{"formula": "W5B21", "sg": "P63/m", "xc": "r2SCAN0", "remark": "perhaps far from converged in the k-mesh; in the model cell's axes, which needn't be the real crystal's", "elastic constant C11 [GPa]": 685, "elastic constant C12 [GPa]": 110, "elastic constant C13 [GPa]": 150, "elastic constant C33 [GPa]": 606, "elastic constant C44 [GPa]": 281, "elastic constant C66 [GPa]": 288}
{"formula": "monazite-type SrCrO4", "xc": "LAK", "volume [Å³ per atom]": 14.5, "expt.": "volume 14.26 Å³/atom (diffraction)"}
{"formula": "filled skutterudite CeRu4P12", "xc": "LAK", "magnetic moment [μB per atom]": 0.00}
{"formula": "rock-salt MnO", "sg": "Fm-3m", "xc": "PBE0", "TO phonon at Γ [cm⁻¹]": 247, "expt.": "zone-centre TO phonon 262 cm⁻¹ (main resonance of two-oscillator fit, IR reflectivity oscillator fit)"}
{"formula": "alpha-AlH3", "xc": "BEEF-vdW", "formation energy [eV per atom]": 0.00, "expt.": "formation enthalpy -11.4 kJ/mol (powder, calorimetry)"}
{"formula": "pyrochlore La2Hf2O7", "sg": "Fd-3m", "xc": "HSEsol", "lattice constant a [Å]": 10.682, "expt.": "a = 10.753 Å (pyrochlore, powder, calcined at 1200 °C, synchrotron XRD)"}
{"formula": "cubic Laves phase HoRh2", "xc": "MS2", "volume [Å³ per atom]": 17.1, "expt.": "volume 17.06 Å³/atom (diffraction)"}
{"formula": "Ca1 O5 Si1 Sn1", "sg": "C2/c", "xc": "r2SCANh", "calculated least direct gap [eV]": 5.33}
{"formula": "monoclinic WO3", "sg": "P2_1/c", "xc": "revPBE+D3", "remark": "D3 may have made this false", "formation energy [eV per atom]": -2.04, "expt.": "formation enthalpy -842.7 kJ/mol, or -2.184 eV/atom (monoclinic, 298 K)"}
{"formula": "Hg3 K2 S8 Sn2", "sg": "Aea2", "xc": "B3LYP", "formation energy [eV per atom]": -0.59}
{"formula": "Co3 V1", "sg": "P6_3/mmc", "xc": "OFR2", "formation energy [eV per atom]": -0.19}
{"formula": "B2 ZrRu", "sg": "Pm-3m", "xc": "rVV10", "magnetic moment [μB per atom]": 0.00}
{"formula": "empressite (AgTe)", "case": "cell and ions relaxed in r2SCAN+rVV10", "xc": "PBEsol-1/2", "calculated least direct gap [eV]": 0.55, "expt.": "band gap 0.73 eV (orthorhombic)"}
{"formula": "α-TiAu", "xc": "PBE0", "lattice constant a [Å]": 3.288, "lattice constant c [Å]": 6.176, "expt.": "a = 3.335, c = 6.028 Å"}
{"formula": "δ-CsPbI3", "xc": "vdW-DF-cx", "formation energy [eV per atom]": -1.05, "expt.": "formation enthalpy -538.9 kJ/mol, or -1.117 eV/atom (solution calorimetry in DMSO)"}
{"formula": "pseudo-hollandite TlCr5Se8", "xc": "vdW-DF2", "lattice constant a [Å]": 19.554, "lattice constant b [Å]": 3.795, "lattice constant c [Å]": 9.375, "cell angle β [degrees]": 105.38, "expt.": "a = 18.699, b = 3.594, c = 8.942 Å (diffraction, on the paper's own axes)"}
{"formula": "Ba2 Ga1 Se4", "sg": "P2_1/c", "xc": "PBE+D3", "volume [Å³ per atom]": 30.0}
{"formula": "O1 S6 Sn2 Sr2 Zn1", "sg": "P-42_1m", "xc": "DFT-r2SCAN", "formation energy [eV per atom]": -1.42}
{"formula": "NaCl-type AgF", "xc": "BEEF-vdW", "volume [Å³ per atom]": 16.6, "expt.": "volume 14.89 Å³/atom (diffraction)"}
{"formula": "orthorhombic SrPbO3", "sg": "Pnma", "case": "at the r2SCAN geometry", "xc": "G0W0@r2SCAN, plus r2SCAN's shift by spin-orbit coupling", "calculated least direct gap [eV]": 1.56, "expt.": "band gap 1.76 eV (optical)"}
{"formula": "CuSiO3·H2O", "sg": "R-3", "xc": "HSE06+D3", "lattice constant a [Å]": 14.516, "lattice constant c [Å]": 7.712, "expt.": "a = 14.61, c = 7.8 Å (dioptase (phenacite type))"}
{"formula": "Na2B8O13", "sg": "P21/c", "xc": "DFT-HSE06", "volume [Å³ per atom]": 10.9, "expt.": "volume 10.60 Å³/atom (diffraction)"}
{"formula": "Sr2CdGe2OS6", "sg": "P-421m", "case": "on the r2SCAN structure", "xc": "HISS", "calculated least direct gap [eV]": 4.23, "expt.": "band gap 3.13 eV (powder, 295 K, diffuse reflectance)"}
{"formula": "Al", "sg": "Fm-3m", "xc": "revPBE", "isotropic shear modulus [GPa]": 29.3, "isotropic Young's modulus [GPa]": 78.1, "isotropic Poisson's ratio": 0.330, "elastic constant C11 [GPa]": 110, "elastic constant C12 [GPa]": 59.8, "elastic constant C13 [GPa]": 59.8, "expt.": "shear modulus 27 GPa (fcc), Young's modulus 69 GPa (bulk), Poisson's ratio 0.33 (fcc), C11 107 GPa (fcc, single crystal), C12 62.2 GPa (single crystal, 293 K, isothermal)"}
{"formula": "Ba1 Er2 O5 Zn1", "sg": "Pnma", "xc": "BLYP", "remark": "4f levels left out", "calculated band gap [eV]": 3.15}
{"formula": "orthorhombic I", "sg": "Cmce", "xc": "HSE06+D3", "volume [Å³ per atom]": 38.9, "expt.": "volume 42.63 Å³/atom (diffraction)"}
{"formula": "B1 Re3", "sg": "Cmcm", "xc": "optB86b-vdW", "lattice constant a [Å]": 2.896, "lattice constant b [Å]": 9.378, "lattice constant c [Å]": 7.308, "expt.": "a = 2.89, b = 9.313, c = 7.258 Å (diffraction, on the paper's own axes)"}
{"formula": "orthorhombic Fe7C3", "sg": "Pnma", "xc": "HSE06+D3", "volume [Å³ per atom]": 9.6, "expt.": "volume 9.31 Å³/atom (diffraction)"}
{"formula": "sphalerite ZnSe", "xc": "LAK", "TO phonon at Γ [cm⁻¹]": 199, "expt.": "zone-centre TO phonon 205 cm⁻¹ (zincblende)"}
{"formula": "Na2MnGe2Se6", "sg": "I4/mcm", "xc": "DFT (LDA)", "volume [Å³ per atom]": 23.8, "expt.": "volume 26.19 Å³/atom (153 K, diffraction)"}
{"formula": "orthorhombic ErFeO3", "xc": "DFT-PBEsol", "formation energy [eV per atom]": -2.52, "expt.": "formation enthalpy -1400 kJ/mol, or -2.903 eV/atom (298.15 K, solid-state electrochemical cells and DSC)"}
{"formula": "Al2 Be3 O18 Si6", "sg": "P6/mcc", "xc": "r2SCAN+D4", "static dielectric constant": 5.2, "expt.": "static permittivity 6.31 (beryl, at about 100 Hz, electrostatic force method)"}